DFT results

## NbVN2 (P-6), +3% biaxial strain in the (0001) plane
PBEsol results
volume: 10.0 Å³ per atom

## AlAg (P6̄m2), ε_biax = +0.8% in the (0001) plane
EAM (force field) results
remark: doubtful: it relaxed to a cell whose proportions differ from the given one's by over 8%
volume: 17.0 Å³ per atom
experimental value: unstrained AlAg (R-3m): volume = 17.18 Å³/atom (diffraction)